Calculated properties

half-Heusler MnNiSb (space group F4̄3m) by DFT (r2SCAN) → volume 17.0 Å³/atom; vs expt.: volume = 17.16 Å³/atom (diffraction)
TmRuSi (space group P4/nmm) by DFT (r2SCAN) → volume 18.5 Å³/atom
CrVO4-type InPO₄ by DFT-PBEsol → volume 12.2 Å³/atom; vs expt.: volume = 11.75 Å³/atom (diffraction)
Rh₂PbGe (space group Pmmn) by DFT (r2SCAN) → volume 17.9 Å³/atom
LaZrTaO₆ (space group P312) by r2SCAN+rVV10 → volume 14.3 Å³/atom
ThTeO₄ (space group Pca2₁) by r2SCAN+rVV10 → volume 14.5 Å³/atom
GdOCl (space group R3̄m) by DFT (r2SCAN) → volume 20.7 Å³/atom
Ba₂Sb (space group P6₃/mmc) by r2SCAN+rVV10 → volume 38.7 Å³/atom
Ca₂MgS₃ (space group P2/m) by DFT (r2SCAN) → volume 23.1 Å³/atom
Li2PbZnO4 (space group I-4) by DFT (r2SCAN) → volume 12.3 Å³/atom
TiAu₂ (space group I4/mmm) by DFT-PBE → volume 17.2 Å³/atom; vs expt.: volume = 16.74 Å³/atom (diffraction)
V₃AsN (space group Cmcm) by DFT-PBEsol → volume 11.6 Å³/atom
ZnZrF₆ (space group R3̄) by BEEF-vdW → volume 15.8 Å³/atom
Rb2RaH4 (space group I-42d) by r2SCAN+rVV10 → volume 21.9 Å³/atom
Ti₆CP₂ (space group C2/m) by DFT (r2SCAN) → volume 14.1 Å³/atom
Y₂WO₆ (space group Ccce) by DFT (r2SCAN) → volume 12.9 Å³/atom; vs expt.: Y2WO6 (P212121): volume = 13.01 Å³/atom (diffraction)